First-principles data

At the GGA-PBEsol level, tetragonal Mg4KP3 [P4/mmm] (remark: doubtful) shows a hole mass (harmonic mean over directions) of 0.738 m_e.
According to r²SCAN, ZnCd4SeTe4 [Imm2] has a volume of 32.5 Å³/atom.
At the GGA-PBEsol level, trigonal ZnHg2Mg3S6 [P3m1] shows a volume of 22.9 Å³/atom.
According to GGA-PBEsol, trigonal Cd4Mg2S3Se3 [P3m1] (+1% biaxial strain in the (0001) plane) has a volume of 25.9 Å³/atom.
According to Stillinger-Weber (force field), cinnabar-phase cadmium telluride (remark: without LO-TO splitting) has a top optical phonon of 142 cm-1. In the lab, CdTe (F-43m) shows a highest zone-centre phonon of 141 cm⁻¹ (Raman scattering).
At the N12 level, orthorhombic SnZn2CuSr [Imm2] shows a density of states within about 0.2 eV of the Fermi level of 0.455 states/eV per atom.
At the r²SCAN level, orthorhombic PdNb2Si2 [Immm] (+1.5% uniaxial strain along [100]) shows a volume of 15.3 Å³/atom.
According to HSE, monoclinic Sn2Ca4Te7Se [Pm] has an energy of formation of -1.06 eV/atom.
According to G0W0+BSE, tetragonal barium selenate (BaSeO4) [I41/amd] has a binding energy of the lowest direct exciton of 2.017 eV and a refractive index at 589 nm with excitons of 1.668.
According to r²SCAN, orthorhombic PbCd3Te4 [Pmm2] has a volume of 38.2 Å³/atom.
According to r²SCAN, CdIn2GeN4 [I-42m] has a volume of 14.3 Å³/atom.
At the GGA-PBEsol level, orthorhombic Sn3Ge5 [Amm2] (remark: without LO-TO splitting) shows a top optical phonon of 242 cm-1.
At the HSE level, Co2FeAl [Fm-3m] shows a lowest optical phonon at the zone centre (negative if imaginary) of 238.7 cm⁻¹.
At the MACE-MPA-0 (machine-learned potential) level, orthorhombic La2OTe2 [Ibam] shows an energy of formation of -2.35 eV/atom.
According to r²SCAN+D3(BJ), rhombohedral Cu2LiBa [R3m] has an energy of formation of 0.08 eV/atom.
At the LDA level, cubic HgAlSc2 [Fm-3m] (on the lattice of Sc2AlIn) (remark: without LO-TO splitting) shows a top optical phonon of 260 cm-1.